DFT results

1. SnNbTi2 (space group Cmcm, No. 63): r²SCAN volume 18 Å³ per atom
2. MoP (space group I41md): SOGGA11 volume 15 Å³ per atom [expt.: MoP (P-6m2): volume 14.35 Å³/atom (diffraction)]
3. Ca2Sr2Sb2Se (space group I4/mmm, No. 139), pressurized to 1 GPa: PET-OMAD-S (machine-learned potential) volume 33 Å³ per atom
4. Ru2BiO6 (space group P-31m), +2% biaxial strain in the (0001) plane: PBEsol volume 13 Å³ per atom
5. Al3Ga3InP7 (space group R3m, No. 160): PET-OMAD-S (machine-learned potential) volume 21 Å³ per atom
6. W2PbSrS8 (space group I-4, No. 82): PET-MAD-S 1.6 (machine-learned potential) volume 26 Å³ per atom
7. ZnMgSSe (space group P2/m, No. 10), pressurized to 3 GPa: HSE06 volume 18 Å³ per atom
8. Zr3Pd3Al2Ga (space group Amm2), Amm2 order with 33% unlike pairs: PBEsol volume 17 Å³ per atom
9. Ni6VGe6 (space group P6/mmm, No. 191): MACE-MPA-0 (machine-learned potential) volume 13 Å³ per atom
10. AlLiSiGeO6 (space group P2, No. 3): r²SCAN volume 14 Å³ per atom
11. AlTiO3 (space group Pnma, No. 62), +4.5% (001) biaxial strain: PBEsol volume 10 Å³ per atom
12. Hg4ZnS2Se3 (space group I-4m2, No. 119): PBEsol volume 26 Å³ per atom
13. TiSc8P6 (space group R-3, No. 148), pressurized to 1.5 GPa: PBEsol volume 19 Å³ per atom
14. Ir8Ge (space group I4/mmm, No. 139), +2% (110) biaxial strain: GFN1-xTB (tight binding) volume 14 Å³ per atom
15. Mn2LaBaS5 (space group P4/mmm, No. 123), -0.75% (001) biaxial strain: MACE-MPA-0 (machine-learned potential) volume 23 Å³ per atom
16. TlPd2Pt (space group P4/mmm, No. 123): LDA volume 16 Å³ per atom